Calculated properties

Crystal, Symmetry, System, Method, Remark, Volume [A^3/atom], observed
monoclinic In₃GaP₃As, Cm, +2.4% biaxial strain in the (001) plane, r2SCAN, -, 26, -
monoclinic InGaPSb, P2₁/m, -, r2SCAN, -, 23, -
tetragonal EuCuSF, P4/nmm, -, HSE12s, -, 17, volume = 16.85 Å³/atom (diffraction)
Zn4SnTe5, R-3m, -, r2SCAN, -, 25, -
orthorhombic BaSrCd₄Ag₂Zn₂, Amm2, -, r2SCAN, -, 25, -
orthorhombic Ag₂PdS₂, Cmc2₁, -, HSEsol, -, 18, -
Hf5InPt4, C2/m, -, MACE-MPA-0 (machine-learned potential), -, 21, -
cubic CABB, Fm3̄m, +0.5% biaxial strain in the (001) plane, PBEsol, -, 35, -
Sc5InAlN7, R3m, -, PBEsol, -, 11, -
orthorhombic Ag₂HgGeS₂Te₂, Fmm2, -, LDA, -, 26, -
InSbSeTe2, C2/m, -, PET-MAD-S 1.6+D3(BJ) (machine-learned potential), -, 30, -
CrAu2, P63/mmc, -, HSE06, not the ground state, 18, -
SrInF5, P-1, -, PBEsol, -, 16, -
tetragonal Co₂Pt₈ZnCd, I4/mmm, -, HSE06, -, 15, -
tetragonal ordered Al₀.₅Ga₀.₅Te, P4/mmm, -, AM05, -, 24, -
tetragonal Ta₂Cu, I4/mmm, -, HSE12s, -, 16, -
AlB3N4, P-4m2, -, r2SCAN, -, 7, -
trigonal Hg₄Sn₃PbS₄, P3m1, -, PBEsol, -, 25, -
trigonal ScInGaAl₃P₆, P3, -, PBEsol, -, 22, -
rhombohedral LaNiAl₄Ge₂, R3̄m, +2% biaxial strain in the (0001) plane, MACE-MPA-0 (machine-learned potential), -, 20, -
D019 YMg₃, -, -, PBEsol, -, 24, -
rhombohedral lanthanum chromium oxide, R3̄c, -, PET-OMat-S (machine-learned potential), not the ground state, 12, volume = 11.79 Å³/atom (diffraction)
SrPdSn3, Fmm2, -, PET-MAD-S 1.6 (machine-learned potential), -, 26, SrPdSn3 (I4mm): volume = 25.77 Å³/atom (diffraction)
Zr3SSe3Te2, P3m1, -, rVV10, -, 27, -